Task: estimate the r²SCAN result for Zr₃N₂ [C2/m].
Answer: density of states N(E) averaged over approximately EF ± 0.4 eV 0.419 states/eV per atom

Q: What does r²SCAN give for Al₃ZnSc₃Ge₂ [P31m]?
A: The density of states N(E) averaged over approximately EF ± 0.4 eV is 0.429 states/eV per atom.

Q: What does r²SCAN give for the Pt_{Au} defect (next to 6 Au, 6 La and 2 Sr) in Au₆La₅Sr [C2/m] (1 out of 18)?
A: The density of states N(E) averaged over approximately EF ± 0.4 eV is 0.760 states/eV per atom.

Q: What does HLE17 give for orthorhombic FeLaO₃ [Pnma]?
A: The density of states N(E) averaged over approximately EF ± 0.4 eV is 0.107 states/eV per atom, the spin polarization around the Fermi energy is -21.76 % and the largest local magnetic moment (spin contribution) is 4.034 Bohr magnetons.
Experiment gives FeLaO3 (Pnma) an ordered moment of 4.6 μB (orthorhombic perovskite, for Fe).

Task: estimate the WC result for the neutral Si_{Ni} defect in Ni₃Mg₂Si [R-3m] (24-site supercell).
Answer: density of states N(E) averaged over approximately EF ± 0.4 eV 0.451 states/eV per atom

Q: What does r²SCAN give for the neutral V_{S} defect in UAsS [I4/mmm] (30-site supercell)?
A: The density of states N(E) averaged over approximately EF ± 0.4 eV is 0.789 states/eV per atom, the spin polarization around the Fermi energy is 77.10 % and the largest local magnetic moment (spin contribution) is 2.466 Bohr magnetons.

Task: estimate the SOGGA11 result for AlGaAu₂Ba [I-4m2].
Answer: density of states N(E) averaged over approximately EF ± 0.4 eV 0.520 states/eV per atom

Q: What does r²SCAN give for Te substituting for In in rock-salt InP [Fm-3m] (1 in 27) (remark: doubtful)?
A: The density of states N(E) averaged over approximately EF ± 0.4 eV is 0.361 states/eV per atom.

Q: What does GGA-PBEsol give for the neutral Al_{Mn} defect (next to 6 Al, 2 Ga and 4 Mn) in ordered MnGa₀.₂₅Al₀.₇₅ [Pmmm] (32-site supercell)?
A: The density of states N(E) averaged over approximately EF ± 0.4 eV is 0.583 states/eV per atom, the spin polarization around the Fermi energy is -35.64 %, the M_tot per cell is 32.7 Bohr magnetons and the largest local magnetic moment (spin contribution) is 2.375 Bohr magnetons.

Task: estimate the BEEF-vdW result for InZn₇Sr₂ [P-4m2].
Answer: density of states N(E) averaged over approximately EF ± 0.4 eV 0.485 states/eV per atom

Q: What does SG4 give for Nb2WCu2Al4 [Cm]?
A: The density of states N(E) averaged over approximately EF ± 0.4 eV is 0.616 states/eV per atom.

Task: estimate the GGA-PBEsol result for Ga₉Cd₂ZnLa₃ [F222] (remark: doubtful: it relaxed to a cell whose proportions differ from the given one's by over 8%).
Answer: density of states N(E) averaged over approximately EF ± 0.4 eV 0.334 states/eV per atom and ΔE_mix vs. I-4m2 LaZnGa₃ and I-4m2 LaCdGa₃ 0.821 meV/atom